tetragonal Bi2 Ga2 Sn1 (I4/mmm, #139), (101) face, 7.5 Å thick layer | DFT (PBEsol) | work function φ 4.10 eV
orthorhombic Ag2 Cl3 Rb1 (Immm, #71), (100) face, 8.5 Å thick layer | MACE-MPA-0+D3(BJ) (machine-learned potential) | E_surf 0.37 J m-2
trigonal In3 Ni1 Rh2 Y3 (P31m, #157) | r2SCAN meta-GGA | density of states within about 0.4 eV of the Fermi energy 0.617 states/eV per atom
orthorhombic Ge3 Si1 (Pmc2_1, #26), neutral Si vacancy, Ge-rich environment, 32 atoms per supercell | SevenNet-0 (machine-learned potential) | E_f 1.22 eV
orthorhombic Ga7 In1 Sb8 (Pmm2, #25) | HSE06 hybrid DFT | calculated largest gap near E_F 0.549 eV | calculated electronic gap between occupied and empty levels 0.549 eV
tetragonal Al6 Sr1 Zn2 (P4/mmm, #123), neutral Zn vacancy, simulation box of 36 atoms | r2SCAN meta-GGA | average outward displacement of the defect's nearest neighbors 0.037 Å | displacement d_max of the most displaced host atom 0.207 Å
monoclinic Ag5 Pt6 (C2/m, #12), (100) face, 7.4 Å thick layer | r2SCAN+SOC | work function φ 5.26 eV
tetragonal Ag2 Mn1 S4 Si1 (I-42m, #121) | DD-r2SCANH | maximum local spin moment 4.510 μB
rhombohedral O6 Sb1 Sr2 Y1 (R-3, #148) | HISS | calculated minimum direct band gap 6.995 eV
NiAs-type cobalt monoantimonide (P6_3/mmc, #194), (11-20) face, 7.6 Å thick layer | HISS | calculated band-gap energy 0.00 eV
rhombohedral S1 Se3 Te1 Zn5 (R3m, #160), (11-20) face, 8.0 Å thick layer | HSE06 hybrid DFT | electron affinity 3.38 eV
orthorhombic Ag6 Hf3 Ti1 Zr2 (Cmm2, #35) | PET-OMat-S (machine-learned potential) | polycrystalline shear wave velocity 2.170 km s⁻¹ | Debye temperature Θ_D from the average sound velocity 268.4 K
orthorhombic Hf3 V2 W4 (Immm, #71) | r2SCAN meta-GGA | density 14.80 g/cc | mean nearest-neighbour (NN) spacing 2.708 Å | lattice parameter along the a axis 3.213 Å | b lattice parameter 9.617 Å | lattice parameter c 9.970 Å | average nearest-neighbor distance around Hf (CN = 14) 3.033 Å
PtAuAg2 (R-3m), (11-20) surface, 8.4 Å film | optB88-vdW (remark: doubtful: it includes the strain energy of another functional's geometry) | E_surf 1.57 J m-2
ThCr2Si2-type NdCo2P2 | BEEF-vdW | density of states within about 0.2 eV of the Fermi energy 1.595 states/eV per atom | spin polarization P close to the Fermi level 73.00 % | maximum local spin moment 3.086 μB [experiment: ordered moment = 2.78 μB (for Nd, 2 K, neutron powder diffraction)]
tetragonal Cr1 Mo2 N1 Pt1 (P4/mmm, #123), neutral N vacancy, 30-atom host supercell, chemical potentials taken from the elemental phases | r2SCAN meta-GGA (remark: doubtful) | E_f 1.44 eV